According to vdW-DF3-opt1, hexagonal tungsten disilicide (+1% uniaxial strain along [0001]) has a strain energy of 1.255 meV atom⁻¹ and a uniaxial normal stress (compression negative) of 3.150 GPa.
According to DFT (r2SCAN), Mg3Y2Lu2Co2 (C2/m) (C2/m order with 42% unlike pairs) has an enthalpy of formation of -0.10 eV atom⁻¹.
According to hybrid DFT (HSE06), KTaO3 (potassium tantalate) (Pm-3m, no. 221) (-0.5% biaxial strain in the (110) plane) has a crystallographic density D_x of 7.065 g/cm^3, an average nearest-neighbor distance of 2.152 Å, a shortest Ta–neighbor distance in the first coordination shell of 1.984 Å, a first-shell Ta bond distance (max.) of 1.992 Å and a (110) out-of-plane strain of 0.327 %. Experiment gives unstrained KTaO3 (cubic perovskite, Pm-3m) a density of 7.022 g/cm³ (calculated from crystal structure).
At the rev-vdW-DF2 level, Pb2Se3 (R-3c, no. 167) (-0.5% biaxial strain in the (0001) plane) shows an average volume per atom of 31.1 Å^3/atom.
According to HSE06+D3(BJ), C2N4O4Te3 (C2/c, no. 15) has a calculated electronic band gap of 1.12 eV.
According to LC-ωPBE, VBaAsO6 (P312, no. 149) has a calculated direct gap E_g,dir of 8.325 eV.
According to ωB97X, C4H3ClN2 (P21/c, no. 14) has a calculated direct gap E_g,dir of 9.747 eV.
At the AK13 level, AlCu2BO4 (I-4, no. 82) (remark: doubtful) shows a relative permittivity ε_r (electronic contribution, averaged over directions) of 4.065 and a long-wavelength refractive index n_∞ averaged over polarisation directions of 2.016.
According to mBEEF, Mo2NbSiC4 (P3m1, no. 156) (P3m1 order with 10% unlike pairs) has a calculated electronic band gap of 0.00 eV.
According to DFT (r2SCAN), SnGeSc4S8 (R3m, no. 160) has an electron effective mass m* of 0.90 m₀.
At the DFT (r2SCAN) level, Mg2Hg3S2Te3 (R3m) shows an enthalpy of formation of -0.56 eV atom⁻¹.
At the hybrid DFT (HSE06) level, Sn5C4O (Immm, no. 71) (+3% biaxial strain in the (001) plane) shows a density of states N(E) averaged over approximately E_F ± 0.2 eV of 0.138 states/eV per atom, a strain energy of 25.19 meV atom⁻¹ and an avg. in-plane stress (+ = tension) of 9.410 GPa.
At the PET-MAD-S 1.6 (machine-learned potential) level, Pb2NaYS4 (P2/m, no. 10) (remark: without LO-TO splitting) shows a highest-frequency Γ mode without LO–TO splitting of 276 1/cm.
At the r2SCAN+rVV10 level, FeI3 (iron(III) iodide) (P-31m, no. 162) shows a magnetic moment of 1.25 Bohr magnetons per atom.
At the DFT (PBEsol) level, In5PtHf (P4/mmm, no. 123) shows an elastic constant C33 of 131.3 GPa, an elastic constant C44 of 21.88 GPa, a Poisson's ratio (Hill) of 0.374, a polycrystalline P-wave velocity of 3.472 km/s, a v_t (polycrystal) of 1.557 km/s and a Debye temperature from elastic wave velocities of 187.5 K.
At the hybrid DFT (HSE06) level, Al5Cu3NiRh (P4mm, no. 99) shows a bulk modulus B_0 of 144 GPa.
At the SOGGA level, Ta4Pd3Pt (Fmm2) shows a density of states N(E) averaged over approximately E_F ± 0.2 eV of 0.907 states/eV per atom.
At the SCAN level, CO2 (carbon dioxide) (Fm-3m, no. 225) shows a calculated electronic band gap of 0.00 eV.
At the PET-OMat-S (machine-learned potential) level, HgBe7S6Se2 (P3m1) shows a polycrystalline shear modulus in the Voigt-Reuss-Hill approximation of 50.08 GPa, an isotropic Young's modulus in the Voigt–Reuss–Hill (VRH) scheme of 124.0 GPa, an elastic constant C11 of 143.4 GPa, an elastic constant C12 of 44.48 GPa, an elastic constant C13 of 38.00 GPa and an elastic constant C33 of 185.1 GPa.
According to hybrid DFT (HSE06), FeHf2Si (Pmmn, no. 59) (remark: doubtful) has an enthalpy of formation of -0.46 eV atom⁻¹.
At the DFT (PBEsol) level, FeIn3 (P42/mnm) shows an enthalpy of formation of 0.02 eV atom⁻¹.
At the HSE06+D3(BJ) level, C18H12CuS12 (P-1, no. 2) (-0.75% biaxial strain in the (010) plane) shows a calculated electronic band gap of 0.00 eV.
According to GFN1-xTB (tight binding), 2H-gallium arsenide has an average volume per atom of 24.1 Å^3/atom. In experiments on GaAs (F-43m), the volume is 22.59 Å³/atom (diffraction).
At the DFT (r2SCAN) level, Na2SrSe2 (P-3m1) (+2% biaxial strain in the (11-20) plane, other dimensions held) shows an electron effective mass m* of 0.25 m₀.